Crystal & Space group & Theory & Remark & Result & expt. \\
\hline
orthorhombic RbYTe$_{2}$O$_{6}$ & Pnma & optB86b-vdW & - & lattice constant a 13.594 Å; unit cell dimension b 6.113 Å; lattice constant c 8.443 Å & a = 13.728, b = 6.041, c = 8.632 Å (298 K, diffraction, on the paper's own axes) \\
Be3Al2Si6O18 & P6/mcc & vdW-DF-cx & - & lattice constant a 9.273 Å; lattice constant c 9.260 Å & a = 9.215 Å (beryl, 298 K, X-ray diffraction) \\
cubic strontium germanate & Pm$\bar{3}$m & r2SCAN+D4 & - & lattice constant a 3.795 Å & - \\
triclinic copper tungstate & P$\bar{1}$ & RPBE & it relaxed far from the starting structure & lattice constant a 5.280 Å; unit cell dimension b 4.958 Å; lattice constant c 6.695 Å; α 83.08 degrees; crystallographic angle β 70.69 degrees; lattice angle γ 80.78 degrees & a = 4.709, b = 5.845, c = 4.884 Å (triclinic cuproscheelite, powder x-ray diffraction, on the paper's own axes) \\
SrGe2 & P-3m1 & revPBE & - & lattice constant a 4.201 Å; lattice constant c 5.244 Å & a = 4.104, c = 5.165 Å (experimental value quoted from Evers et al.) \\
trigonal barium magnesium niobate & P$\bar{3}$m1 & hybrid DFT (HSE06) & - & lattice constant a 5.770 Å; lattice constant c 7.083 Å & a = 5.776, c = 7.089 Å (perovskite, ceramic) \\
covellite copper monosulfide & - & r2SCAN-L & - & lattice constant a 3.793 Å; lattice constant c 16.413 Å & a = 3.79 Å (covellite) \\
Heusler GaVMn$_{2}$ & Fm$\bar{3}$m & r2SCANh & - & lattice constant a 6.163 Å & a = 5.905 Å (L21, 298 K) \\
orthorhombic NaInTe$_{2}$O$_{6}$ & Pbca & BLYP & - & lattice constant a 8.612 Å; unit cell dimension b 14.133 Å; lattice constant c 10.898 Å & a = 8.265, b = 13.568, c = 10.673 Å (298 K, diffraction, on the paper's own axes) \\
Cs2CO3 & P21/c & hybrid DFT (HSE06) & - & lattice constant a 6.198 Å; unit cell dimension b 10.478 Å; lattice constant c 8.199 Å; crystallographic angle β 94.51 degrees & - \\
rutile-type iridium oxide & - & r2SCAN+D3 & - & lattice constant a 4.476 Å; lattice constant c 3.158 Å & a = 4.498, c = 3.154 Å (tetragonal) \\
tetragonal uranium tetraboride & P4/mbm & BLYP & - & lattice constant a 7.111 Å; lattice constant c 4.029 Å & a = 7.08, c = 3.978 Å (ThB4 type, X-ray diffraction) \\
tetragonal lanthanum copper oxysulfide & P4/nmm & HSE06+D3 & - & lattice constant a 3.931 Å; lattice constant c 8.328 Å & a = 3.996, c = 8.517 Å (powder, X-ray diffraction) \\
monoclinic nickel phosphorus trisulfide & C2/m & BLYP & it relaxed far from the starting structure & lattice constant a 5.979 Å; unit cell dimension b 10.351 Å; lattice constant c 12.656 Å; crystallographic angle β 100.00 degrees & a = 5.816, b = 10.074, c = 6.621 Å (monoclinic layered, single crystal, 293 K, single-crystal XRD, on the paper's own axes) \\
tetragonal triuranium silicide & - & OFR2 & - & lattice constant a 5.928 Å; lattice constant c 8.465 Å & a = 6.03, c = 8.696 Å (δ, phase stable below 765 C) \\
rock-salt barium selenide & - & HSE06+D3 & - & lattice constant a 6.524 Å & a = 6.6 Å \\
MnP-type palladium monogermanide & Pnma & AM05 & - & lattice constant a 5.738 Å; unit cell dimension b 3.536 Å; lattice constant c 6.206 Å & a = 5.782, b = 3.481, c = 6.259 Å (diffraction, on the paper's own axes) \\
Al$_{2}$Mn$_{3}$Si$_{3}$O$_{12}$ garnet & - & vdW-DF-cx & - & lattice constant a 11.636 Å & a = 11.621 Å (garnet, 298 K, X-ray diffraction) \\
Cs2ZnGe3Se8 & P212121 & HSE06+D3 & - & lattice constant a 7.501 Å; unit cell dimension b 12.207 Å; lattice constant c 17.472 Å & a = 7.576, b = 12.619, c = 17.654 Å (293 K, diffraction, on the paper's own axes) \\
LaPO4 & P21/c & BLYP & - & lattice constant a 6.628 Å; unit cell dimension b 7.227 Å; lattice constant c 8.418 Å; crystallographic angle β 125.80 degrees & a = 6.839, b = 7.075, c = 6.508 Å (monazite, P21/n setting, powder XRD, on the paper's own axes) \\
monoclinic Al$_{4}$W & Cm & hybrid DFT (HSE06) & - & lattice constant a 5.246 Å; unit cell dimension b 17.733 Å; lattice constant c 5.215 Å; crystallographic angle β 99.92 degrees & - \\
alpha-strontium phosphate & R$\bar{3}$m & optB88-vdW & - & lattice constant a 5.407 Å; lattice constant c 19.861 Å & a = 5.39 Å (single crystal, single-crystal diffraction) \\
TaPt3 & P21/m & HSE06+D3 & - & lattice constant a 4.825 Å; unit cell dimension b 5.478 Å; lattice constant c 9.181 Å; crystallographic angle β 100.72 degrees & - \\
hcp gadolinium & - & rev-vdW-DF2 & - & lattice constant a 3.578 Å; lattice constant c 5.706 Å & a = 3.636, c = 5.782 Å (α, hcp, 298 K) \\
tetragonal Nb$_{5}$Ge$_{3}$ & - & DFT-PBE & - & lattice constant a 10.221 Å; lattice constant c 5.165 Å & a = 10.148, c = 5.152 Å (α, Mo5Si3 type) \\
L10 RhTi & - & HSE06+D3 & - & lattice constant a 2.885 Å; lattice constant c 3.348 Å & a = 4.173 Å (CuAu type) \\
cristobalite-type boron phosphate & I$\bar{4}$ & DFT (LDA) & - & lattice constant a 4.312 Å; lattice constant c 6.623 Å & a = 4.334 Å (high-cristobalite type) \\
cementite-type Pd$_{3}$Si & - & HSE06+D3 & - & lattice constant a 5.703 Å; unit cell dimension b 7.467 Å; lattice constant c 5.170 Å & a = 5.735, b = 7.555, c = 5.26 Å (diffraction, on the paper's own axes) \\
Zn2GeO4 & R-3 & HSEsol & - & lattice constant a 14.162 Å; lattice constant c 9.454 Å & a = 14.233, c = 9.526 Å (undoped, XRD Rietveld refinement) \\
orthorhombic CdEuGeSe$_{4}$ & Ama2 & vdW-DF-cx & - & lattice constant a 10.576 Å; unit cell dimension b 10.381 Å; lattice constant c 6.676 Å & a = 10.752, b = 10.627, c = 6.674 Å (293 K, X-ray diffraction, on the paper's own axes) \\
bcc chromium & - & DFT (r2SCAN) & - & lattice constant a 2.963 Å & a = 2.884 Å (α cI2) \\
ZnAs2 & P21/c & DFT (LDA) & - & lattice constant a 9.123 Å; unit cell dimension b 7.575 Å; lattice constant c 7.898 Å; crystallographic angle β 102.52 degrees & a = 9.287, b = 7.691, c = 8.01 Å (X-ray diffraction, on the paper's own axes) \\